| Crystal | Symmetry | System | Functional | Remark | Result | measured |
|---|---|---|---|---|---|---|
| ZrHfSr₂P₄ | #74 | - | GAM | doubtful: it includes the strain energy of another functional's geometry | heat of formation -0.50 eV per atom | - |
| C₅H₅N₃S | #2 | - | DD-r²SCANH | - | theoretical smallest valence-to-conduction band gap at the same k-point 4.488 eV | - |
| Fe₇Nb₆ | #166 | at 2 gigapascals | hybrid DFT (HSE06) | - | magnetization M 1.24 Bohr magnetons per atom | - |
| PdPtSi₂ | #11 | - | DFT (PBEsol) | - | DOS within ~0.2 eV of E_F 0.237 states/eV per atom | - |
| BeLi2GeSe4 | Ama2 | - | MACE-MPA-0 (machine-learned potential) | doubtful: it relaxed to a cell whose proportions differ from the given one's by over 8%; without LO-TO splitting | highest optical phonon frequency at Γ 598 cm⁻¹ | - |
| Ga₃In₂N₅ | #8 | - | DFT (PBEsol) | - | volume per atom 12.9 Å³/atom | - |
| Zr4HfSiN2 | P-6m2 | +1.2% biaxial strain in the (0001) plane | hybrid DFT (HSE06) | - | theoretical band gap 0.00 eV | - |
| OsKRbO₂F₄ | #8 | at 4 gigapascals | HSEsol | - | theoretical band gap 3.12 eV | - |
| Ga₂Ni₄La₃ | #12 | - | rSCAN | - | theoretical band gap 0.00 eV | - |
| InAgSe₂ | #84 | under uniaxial strain of -1% in the [100] direction | hybrid DFT (HSE06) | - | c-axis lattice parameter 6.890 Å; ρ 4.163 g cm⁻³; mean nearest-neighbor separation 2.523 Å; shortest center-to-vertex distance in the Ag coordination polyhedron 2.489 Å; longest center-to-vertex distance in the Ag coordination polyhedron 2.492 Å; strain averaged over the two transverse directions -0.048 % | unstrained InAgSe2 (chalcopyrite, I-42d): density = 5.81 g/cm³ (X-ray) |
| SnZrSSe₃ | #8 | - | hybrid DFT (HSE06) | doubtful | theoretical band gap 0.23 eV | - |
| Au₂Yb | #191 | - | OFR2 | - | volume per atom 20.7 Å³/atom | Au2Yb (I4/mmm): volume = 19.54 Å³/atom (diffraction) |
| C14H6Mn2O6 | P-1 | at 6 GPa | HLE17 | doubtful | electron band mass 6.22 m₀ | - |
| LaIrPdSb2 | P4/nmm | -3% uniaxial strain along [001] | DFT (r2SCAN) | - | strain averaged over the two transverse directions 1.278 % | - |
| Hg₃CdS₂TeSe | #44 | Imm2 configuration, 50% heteroatomic pairs | DFT (PBEsol) | - | relative energy vs. Amm2 ordering -6.028 meV atom⁻¹ | - |
| Au₃SrBaGe₄As | #25 | - | SevenNet-0 (machine-learned potential) | - | heat of formation -0.48 eV per atom | - |
| FeAg₈ | #139 | - | EAM (force field) | not the ground state | volume per atom 16.6 Å³/atom | - |
| Pd₂Pt₅Mg | #139 | - | DFT (PBEsol) | - | volume per atom 14.8 Å³/atom | - |
| Rh₄TiMg₃ | #123 | under uniaxial strain of +3.6% in the [001] direction | hybrid DFT (HSE06) | - | DOS within ~0.2 eV of E_F 0.261 states/eV per atom | - |
| ZnIn2GeN4 | I-42m | - | MACE-MPA-0+D3(BJ) (machine-learned potential) | - | G_Hill 53.21 GPa; aggregate Young's modulus Y (VRH) 140.4 GPa; elastic modulus C11 171.7 GPa; elastic modulus C12 107.3 GPa; elastic modulus C13 110.6 GPa; elastic modulus C33 164.1 GPa | - |
| CS₂ | #64 | at 0.5 gigapascals | HSE06+D3 | doubtful: two programs disagree under rev-vdW-DF2 | unit cell dimension a 6.383 Å; c-axis lattice parameter 9.223 Å | CS2 (Cmce): a = 6.344, b = 5.524, c = 8.997 Å (single crystal, 143 K, single-crystal X-ray diffraction, on the paper's own axes) |
| Mo4AuGeC2 | P-6m2 | -2.4% uniaxial strain along [11-20] | r²SCAN+SOC | - | theoretical band gap 0.00 eV | - |
| LaNiO2 | P4/mmm | +2.4% uniaxial strain along [001], other dimensions held | hybrid DFT (HSE06) | - | theoretical band gap 0.00 eV | - |
| Si₂H₄O₂SSe | #7 | at 1 gigapascals | HSE06+D3 | - | theoretical band gap 4.38 eV | - |